Computed values

tetragonal CdSn2ZnO4 (space group P4mm), cell parameters taken from MgSn2ZnO4
functional: r2SCAN
calculated band-gap energy: 1.05 eV

orthorhombic trinickel boride (Ni3B) (space group Pnma), -1.2% [010] uniaxial strain
functional: PBEsol
mean atomic volume: 9.1 A^3/atom
lab value: unstrained Ni3B (Pnma): volume 9.48 Å³/atom (293 K, diffraction)

Mn2ZnAl (space group P4/mmm), +0.8% uniaxial strain along [001]
functional: PBEsol
net magnetization: 1.26 μ_B/atom

BeBrCl (space group Ima2)
functional: LDA
remark: doubtful
direction-averaged hole mass mh (harmonic mean): 4.131 m0

trigonal Hf4Al2CN (space group P-3m1), under biaxial strain of +0.5% in the (0001) plane
functional: LDA
mean density of states in a window of roughly ±0.2 eV centred on EF: 0.356 states/eV per atom
energy difference ΔE with respect to the unstrained lattice: 0.711 meV per atom
average in-plane stress (tensile positive): 1.501 GPa

Al4TeSeS2 (space group R3m)
functional: SevenNet-0+D3(BJ) (machine-learned potential)
heat of formation: -0.64 eV per atom

Ag3Zn3AlSn (space group Pm)
functional: LDA
remark: doubtful
mean density of states in a window of roughly ±0.2 eV centred on EF: 0.282 states/eV per atom

trigonal Cd6S5Se (space group P3m1)
functional: PBE
CBM effective mass: 0.11 m0

cubic rubidium auride (RbAu) (space group Pm-3m), under biaxial strain of +2.25% in the (001) plane
functional: PBE
remark: without LO-TO splitting
top zone-centre optical mode: 56 cm-1

omega-zirconium (space group P6/mmm)
functional: r2SCAN
a-axis length: 5.038 angstrom
cell parameter along the c axis: 3.159 angstrom
ρ_calc: 6.546 g/cm^3
mean NN distance: 2.992 angstrom
minimum distance from Zr to any other atom: 2.908 angstrom
lab value: a = 5.036, c = 3.109 Å (ω, 298 K, metastable, retained after high pressure), density 6.59 g/cm³ (ω)

orthorhombic EuPdIn4 (space group Cmcm)
functional: PBE+U
max. atomic spin moment ms: 6.740 μ_B

WMoTe4, free-standing 2D crystal, in-plane strain: +2.4%, biaxial
functional: PBEsol
VBM depth below vacuum: 4.96 eV

trigonal Ti2NbN3 (space group P-3m1), under biaxial strain of -1% in the (0001) plane
functional: PBE
mean atomic volume: 9.9 A^3/atom

tetragonal Ce2RuAlO6 (space group P4/mmm)
functional: SevenNet-l3i5 (machine-learned potential)
remark: without LO-TO splitting
top zone-centre optical mode: 680 cm-1

cubic potassium hexabromoselenate (K2SeBr6) (space group Fm-3m)
functional: PBEsol
a-axis length: 10.35 angstrom
ρ_calc: 3.814 g/cm^3
mean NN distance: 2.808 angstrom
minimum distance from Se to its nearest neighbors: 2.565 angstrom
longest Se–X distance (X = first-shell neighbor): 2.565 angstrom
lab value: a = 10.38 Å (K2PtCl6 type (J1_1))

SnC2Si9 (space group P3)
functional: GLLB-SC
CBM effective mass: 0.30 m0

trigonal WHfS3Te (space group P3m1), at 1 gigapascals
functional: r²SCAN+D3(BJ)
relative volume change: -2.467 %

anatase titanium dioxide (space group I41/amd), sheared by +4.5% between the [110] and [001] axes
functional: GW (G₀W₀@PBE)
calculated band-gap energy: 3.58 eV
lab value: unstrained TiO2 (anatase, I41/amd): band gap 3.2 eV

LaZn5 (space group P6/mmm)
functional: PBEsol
a-axis length: 5.359 angstrom
cell parameter along the c axis: 4.202 angstrom
ρ_calc: 7.401 g/cm^3
mean NN distance: 2.690 angstrom
lab value: a = 5.43, c = 4.23 Å (Zn5Ca type)

orthorhombic In2Al2AsSb3 (space group Pmm2), under biaxial strain of +1.6% in the (100) plane
functional: PBE
wavenumber of the lowest-lying optical phonon at the Brillouin zone centre (negative if imaginary): 40.61 cm-1

trigonal TiMo2NbS8 (space group P3m1)
functional: optB88-vdW
mean density of states in a window of roughly ±0.4 eV centred on EF: 0.285 states/eV per atom

rhombohedral AuZn (space group R-3m)
functional: vdW-DF-cx
heat of formation: -0.14 eV per atom
lab value: AuZn (Pm-3m): formation enthalpy -46.1 kJ/mol (298 K)

hexagonal TaRuN2 (space group P63/mmc)
functional: PBEsol
mean density of states in a window of roughly ±0.2 eV centred on EF: 0.728 states/eV per atom

WC-type molybdenum mononitride, under biaxial strain of +3% in the (0001) plane
functional: PBE
mean density of states in a window of roughly ±0.2 eV centred on EF: 0.594 states/eV per atom
average vF: 5.734 10⁵ m/s
energy difference ΔE with respect to the unstrained lattice: 33.78 meV per atom
average in-plane stress (tensile positive): 16.87 GPa